compound  symmetry  case  observed  method  remark  result
TiNbMoPt  F-43m  -  -  r2SCAN  -  DOS near EF (about ±0.2 eV) 0.915 states/eV per atom; mean Fermi velocity ⟨vF⟩ 3.340 10⁵ m/s
Ba2LuPO6  Fm-3m  +1.6% biaxial strain in the (001) plane  -  HISS+SOC  -  lowest zone-center optical phonon frequency (negative if imaginary) 137.2 cm^-1
Na2Li2ZrO4 (sodium lithium zirconium oxide)  C2/m  -  -  PBEsol  -  lowest zone-center optical phonon frequency (negative if imaginary) 147.2 cm^-1; one-third of the trace of the high-frequency dielectric tensor 3.312; isotropically averaged refractive index n(λ → ∞) 1.820
Cs4AgI3  Cmmm  at 8 GPa  -  WC  -  theoretical VBM–CBM gap 1.04 eV
NaLi3HfS4 (sodium lithium hafnium sulfide)  P-43m  -  -  r2SCAN+D3(BJ)  -  one-third of the trace of the high-frequency dielectric tensor 3.265; isotropically averaged refractive index n(λ → ∞) 1.807; Δn (ne − no) 0.000
wurtzite beryllium telluride  P6_3mc  -  BeTe (F-43m): highest zone-centre phonon 461 cm⁻¹ (film, Raman scattering)  PBEsol  without LO-TO splitting  top zone-centre optical mode 510 cm^-1
BeCu2SiS4  I-42m  +3% equibiaxial strain in (100)  -  r2SCAN  without LO-TO splitting  top zone-centre optical mode 561 cm^-1
MgHg3TeSe3  Cm  -  -  r2SCANh  -  theoretical minimum direct band gap 0.740 eV
TaMoS3Te  P3m1  -2% equibiaxial strain in (0001)  -  r2SCAN+D3(BJ)  doubtful: two programs disagree under rVV10  DOS near EF (about ±0.2 eV) 0.371 states/eV per atom; largest local magnetic moment (spin contribution) 0.363 μB; elastic strain energy 10.19 meV/atom
arsenic trifluoride (AsF3)  Cmcm  -  -  rVV10  doubtful: it relaxed to a cell whose proportions differ from the given one's by over 8%  mean atomic volume 13.7 A^3/atom
CsMg4SbBi2  P4/mmm  -  -  r2SCAN+D3(BJ)-ATM  -  ΔHf -0.55 eV atom⁻¹
CaAuSi (calcium gold silicide)  P-6m2  -  -  LDA  doubtful: it relaxed to a cell whose proportions differ from the given one's by over 8%  ΔHf -0.74 eV atom⁻¹
HfZrSe2Te2  P-3m1  -  -  r2SCAN+D3(BJ)  -  DOS near EF (about ±0.2 eV) 0.202 states/eV per atom
Li5NBr2  Immm  -  -  LDA  -  mean atomic volume 16.1 A^3/atom
MgCa3O4 (magnesium calcium oxide)  Cmmm  -  -  PBEsol  without LO-TO splitting  top zone-centre optical mode 523 cm^-1
SrLaNi2N2 (strontium lanthanum nickel nitride)  P-4m2  -  -  HSE06  -  mean atomic volume 16.6 A^3/atom